Calculated properties

In the lab, GeHfO4 (I41/a) shows a volume of 10.34 Å³/atom (diffraction). At the r²SCAN level, GeHfO4 (P6_3mc) shows an atomic volume of 25.1 Å^3/atom.
At the GGA-PBEsol level, HfSn3O8 (P2) shows an electron effective mass m* of 0.27 m_0.
At the GGA-PBE level, SrAl2HfO6 (Imm2) (remark: doubtful) shows a directional harmonic mean hole mass ⟨1/mh*⟩⁻¹ of 1.203 m_0.
At the vdW-DF-C09 level, CdZn2O3 (P3m1) shows a ΔEf of -1.43 eV/atom.
According to GGA-PBE, MnFePtPd9 (P3m1) has a density of states N(E) averaged over approximately EF ± 0.4 eV of 1.054 states/eV per atom, a spin polarization near the Fermi level of -22.07 % and a largest atomic spin magnetic moment of 3.982 μB.
At the LAK level, SnSi5 (I-4m2) shows a calculated minimum vertical band gap of 0.800 eV.
At the r2SCAN+rVV10 level, SnS (P6_3mc) (remark: doubtful: it relaxed to a cell whose proportions differ from the given one's by over 8%) shows a min. optical phonon freq. at Γ (imag. as negative) of 38.06 cm^-1.
According to GFN1-xTB (tight binding), a free-standing 2D crystal of WS2 (+3.2% in-plane uniaxial strain perpendicular to the shortest lattice vector, other dimensions fixed) has a min. optical phonon freq. at Γ (imag. as negative) of 297.4 cm^-1.
In experiments on LiMnPO4 (Pnma), a = 10.419, b = 6.088, c = 4.73 Å (150 K, four-circle X-ray diffraction, on the paper's own axes) and the density is 3.5 g/cm³ (lithiophilite). According to GGA-PBEsol, LiMnPO4 (Pnma) (remark: not the ground state) has a lattice parameter along the a axis of 10.39 angstrom, a unit-cell edge length b of 6.078 angstrom, a length of lattice vector c of 4.719 angstrom, a volumetric mass density of 3.497 g/cm^3 and a mean nearest-neighbor separation of 1.708 angstrom.
According to GGA-PBEsol, Sc3YB2N6 (Cm) (-1% biaxial strain in the (100) plane) has a lattice parameter along the a axis of 12.24 angstrom, a unit-cell edge length b of 3.598 angstrom, a length of lattice vector c of 7.951 angstrom, a volumetric mass density of 3.196 g/cm^3, a mean nearest-neighbor separation of 1.682 angstrom and a shortest center-to-vertex distance in the B coordination polyhedron of 1.325 angstrom.
At the AM05 level, Sc2InGaO6 (R3) shows an electron effective mass m* of 0.44 m_0.
At the GGA-PBE level, NiZrF6 (Fm-3m) shows an atomic volume of 16.4 Å^3/atom.
According to GGA-PBEsol, Mg4GeSnO8 (P2/m) (cell parameters taken from Mg4HfSnO8) (remark: without LO-TO splitting) has a highest-frequency Γ mode without LO–TO splitting of 652 cm^-1.
According to GGA-PBEsol, HfTi3Si2Ge2 (Pm) (under 4.5 GPa pressure) has a density of states N(E) averaged over approximately EF ± 0.2 eV of 0.273 states/eV per atom.
At the GGA-PBE level, Cs2LiOs2O6 (R-3) shows a ΔEf of -1.21 eV/atom.
According to r²SCAN, SnSiO4 (P2) (biaxially strained by -1.6% in the (100) plane) has a calculated electronic band gap of 2.80 eV.